DFT results

PBEsol predicts that Pb2HfTiO6 (Imm2) has a cell volume per atom of 13.1 A^3/atom.
PET-OMat-S (machine-learned potential) gives Al1 C4 Si1 Ta6 (No. 187) a cell volume per atom of 13.2 A^3/atom.
PBE+D3(BJ) predicts that β-MgCl2 (P-3m1) has a cell volume per atom of 22.2 A^3/atom. In the lab, it shows a volume of 22.68 Å³/atom (diffraction).
MACE-MPA-0+D3(BJ) (machine-learned potential) gives tetragonal K2SnCl6 (P4/mnc) a relative energy vs. the Fm3̄m polymorph of -3.02 meV/atom.
PET-MAD-S 1.6 (machine-learned potential) gives As1 Pd1 Pt1 Sb1 (No. 156) a Voigt–Reuss–Hill shear modulus of 23.37 GPa, a polycrystalline Young's modulus (Hill) of 65.48 GPa, an elastic tensor component C11 of 151.4 GPa, an elastic tensor component C12 of 89.81 GPa, an elastic tensor component C13 of 86.45 GPa and an elastic tensor component C33 of 162.4 GPa.
PET-OMat-S (machine-learned potential) gives Tl2FeGeTe4 (I-42m) a formation enthalpy of -0.12 eV/atom.
PBEsol predicts that Ge1 Si1 (No. 156) has a lowest zone-centre optic mode frequency (negative when imaginary) of 53.97 cm-1.
WC gives the Mn-Co compound MnCo₃ (No. 187) a total magnetic moment per atom of 0.91 Bohr magnetons per atom. As measured, Co0.75Mn0.25 (alloy, Fm-3m) has a saturation moment per atom of 0.5 μB (magnetisation).
PBEsol gives Hf₂ZrMoN₄ (hafnium zirconium molybdenum nitride) (No. 156) (applied [11̄00]–[0001] shear of +1.2%) a calculated band-gap energy of 0.00 eV.
PBEsol gives In2ScAlN4 (P3m1) a density of 5.342 g cm⁻³, a mean nearest-neighbour distance of 2.036 Å, an a of 3.427 Å, a unit cell dimension c of 10.93 Å and a mean Sc-site bond distance (CN = 4) of 2.078 Å.
LAK gives Mg2 O7 Sb2 (No. 12) a mh* (harmonic average over directions) of 4.162 m₀.
PBEsol gives Hf₂CoNi₃Si₄ (hafnium cobalt nickel silicide) (No. 21) (-3% [100] uniaxial strain) an a of 5.073 Å, a unit cell dimension b of 9.756 Å, a unit cell dimension c of 5.246 Å, a density of 9.010 g cm⁻³, a mean nearest-neighbour distance of 2.341 Å and a shortest Co–neighbor distance in the first coordination shell of 2.228 Å.
PBE+U predicts that Cr1 F2 O2 Sn1 (No. 15) has an a of 12.17 Å, a unit cell dimension b of 4.963 Å, a unit cell dimension c of 5.781 Å and a ∠(a, c) of the conventional cell of 98.30 deg.
GW (G0W0 from PBE) gives Ga2AlPAs2 (P3m1) (-1% biaxial strain in the (0001) plane) a calculated band-gap energy of 1.62 eV.
r2SCAN+rVV10 gives clausthalite (PbSe) a bulk elastic modulus of 56 GPa. When it is measured, the bulk modulus is 48.5 GPa.
PBEsol gives AuBe5-type LuCu₅ an a of 6.892 Å, a density of 9.998 g cm⁻³, a mean nearest-neighbour distance of 2.566 Å, a shortest Cu–neighbor distance in the first coordination shell of 2.420 Å and a maximum first-shell Cu–neighbour separation r_max of 2.984 Å. When LuCu5 (F-43m) is measured, a = 6.97 Å (powder).
PET-OMAD-S (machine-learned potential) gives Al3 As5 Ga5 P3 (No. 156) a Voigt–Reuss–Hill shear modulus of 38.29 GPa, a polycrystalline Young's modulus (Hill) of 96.98 GPa, an elastic tensor component C11 of 125.0 GPa, an elastic tensor component C12 of 49.27 GPa, an elastic tensor component C13 of 31.44 GPa and an elastic tensor component C33 of 148.6 GPa.
HSE03 gives Hf₂VO₆ (hafnium vanadium oxide) (No. 164) a maximum spin magnetic moment on a single atom of 0.966 μB.
Stillinger-Weber (force field) predicts that ZnSe (zinc selenide) (No. 129) (remark: doubtful: it includes the strain energy of another functional's geometry) has an E − EZB of 1047 meV/atom.
mBJ gives beta-SnSe (No. 63) (-2% equibiaxial strain in (010)) a calculated min. direct gap of 0.711 eV. Experiment gives unstrained SnSe (Pnma) a smallest direct gap of 1.3 eV (bulk).
r2SCAN+D3(BJ) predicts that HfSnS₄ (hafnium tin sulfide) (No. 164) has a mh* (harmonic average over directions) of 0.918 m₀.
LDA gives alpha-AgF₂ (No. 61) (+3% equibiaxial strain in (001)) a density of states within about 0.4 eV of the Fermi energy of 0.504 states/eV per atom.
vdW-DF-C09 predicts that B1 Ga1 Sb2 (No. 160) has a formation enthalpy of 0.29 eV/atom.
PET-OMat-S (machine-learned potential) predicts that KNi2Se2 (I4/mmm) (+0.8% biaxial strain in the (001) plane) has an energy difference ΔE with respect to the unstrained lattice of 0.245 meV/atom and a mean in-plane stress σ∥ (positive = tensile) of 0.226 GPa.